Calculated properties

Formula, Symmetry, System, experiment, Functional, Remark, Result
rhombohedral Li2YO6I, "R-3, no. 148", -, -, DFT-PBEsol, -, elastic constant C33 183.5 GPa; elastic constant C44 76.20 GPa; Poisson's ratio (Hill average) 0.255; longitudinal speed of sound in a polycrystal 6.481 km/s; transverse speed of sound in a polycrystal 3.716 km/s; elastic Debye temperature 543.7 K
hexagonal Y3CuGa2Al3(10-10) surface, "P-62m, no. 189", 12.0 Å film, -, r2SCAN+rVV10, -, density of states within about 0.2 eV of the Fermi level 0.419 states/eV per atom
tetragonal NbRuRhAl(110) surface, "P4mm, no. 99", 8.5 Å film, -, vdW-DF3-opt2, -, computed band gap 0.00 eV
monoclinic BaSr5S2Te2Se2, "Pm, no. 6", -, -, rev-vdW-DF2, doubtful: it includes the strain energy of another functional's geometry, energy of mixing from Ba3STeSe and Sr3STeSe in the P2/m structure 10.61 meV/atom
monoclinic Ta2PdSe6, "C2/m, no. 12", "neutral tantalum on the palladium site, 45-atom cell", -, hybrid DFT (HSE06), -, density of states within about 0.4 eV of the Fermi level 0.160 states/eV per atom
V3Ni, Pm-3n, "In substituting for Ni, 1 in 8", -, PET-OMat-S (machine-learned potential), -, substitution energy 1.65 eV
orthorhombic Co2PtCu5, "Cmmm, no. 65", "substitutional manganese on the cobalt site (next to 2 Co and 10 Cu), 1 in 8", -, DFT (r2SCAN), -, substitution energy -0.89 eV
tetragonal Sc5PtIn4(101) surface, "P4/mmm, no. 123", 9.6 Å film, -, hybrid DFT (HSE06), -, work function 3.50 eV
tetragonal ordered InAs0.5Sb0.5(110) surface, "I-42d, no. 122", 11.2 Å film, -, DFT-PBEsol, -, surface energy 0.50 J/m2
TaVGe, P-62m, -, -, BLYP, -, density of states within about 0.4 eV of the Fermi level 0.660 states/eV per atom; spin polarisation near the Fermi level -13.44 %; largest spin moment on one atom 1.187 μB
monoclinic CaLaAgSe3(010) surface, "P21/m, no. 11", 8.3 Å film, -, DFT (LDA), doubtful: it includes the strain energy of another functional's geometry, surface energy 0.66 J/m2
monoclinic ordered Cd0.25Hg0.25Zn0.5Te(010) surface, "Cm, no. 8", 11.1 Å film, -, hybrid DFT (HSE06), -, computed band gap 2.02 eV
trigonal CsAgSnCl6, "P312, no. 149", "neutral xenon in an interstitial position, 27-atom cell", -, hybrid DFT (HSE06), -, computed widest gap near the Fermi level 3.744 eV; computed gap between filled and empty levels 3.744 eV
Sn3O4, P21/c, "Se substituting for Sn (6-fold site), 1 in 12", "Sn3O4 (P21/c): band gap = 2.61 eV (nanostructure, diffuse reflectance)", hybrid DFT (HSE06), -, computed widest gap near the Fermi level 1.962 eV; computed gap between filled and empty levels 1.962 eV
monoclinic Cd2ZnSeTe2, "Cm, no. 8", "substitutional arsenic on the selenium site, 1 in 6", -, DFT (LDA), doubtful: it includes the strain energy of another functional's geometry, substitution energy 1.66 eV
Ta3Mo2Rh, -, "(010) film, about 13 Å thick ({110} on the underlying cubic axes), with Cr for the outermost Mo", -, DFT (r2SCAN), -, net magnetic moment 0.30 μB/atom
Ti5MoMn6, -, "(001) film, about 12 Å thick ({110} on the underlying cubic axes)", -, AM05, -, density of states within about 0.2 eV of the Fermi level 1.082 states/eV per atom; spin polarisation near the Fermi level -15.15 %; largest spin moment on one atom 1.536 μB
Cs2BaCd2O4, C2/m, "(010) surface, 7.9 Å film", -, DFT-PBEsol, -, electron affinity 1.93 eV
rhombohedral Ni2CuAl4(11-20) surface, "R-3m, no. 166", 8.1 Å film, -, hybrid DFT (HSE06), doubtful: it includes the strain energy of another functional's geometry, surface energy 1.58 J/m2
triclinic AgHg2I5, "P1, no. 1", "neutral mercury on the iodine site (site 4 of 5), 32-atom cell, from the pure elements", -, optB88-vdW, doubtful: it includes the strain energy of another functional's geometry, formation energy 2.18 eV
cubic SrSiO3 (strontium metasilicate), "Pm-3m, no. 221", "substitutional yttrium on the strontium site, 1 in 8", -, hybrid DFT (HSE06), "doubtful: the moment doesn't fit the electron count, so bands are partly filled on this k-mesh", computed widest gap near the Fermi level 4.158 eV; computed gap between filled and empty levels 0.000 eV; net spin moment of the cell 0.750 μB; largest spin moment on one atom 0.059 μB
Zr2Ru2Ir3Rh, Fmmm, -, -, MACE-MPA-0 (machine-learned potential), -, volume 15.8 Å³/atom
Sc3NiZn2, P4/mmm, "(110) surface, 4.6 Å film", -, DFT-PBEsol, -, density of states within about 0.2 eV of the Fermi level 1.225 states/eV per atom
hexagonal NbC (niobium(IV) carbide), "P63/mmc, no. 194", "substitutional tantalum on the niobium site (site 1 of 2), 1 in 24", -, r2SCAN+SOC, -, substitution energy 0.02 eV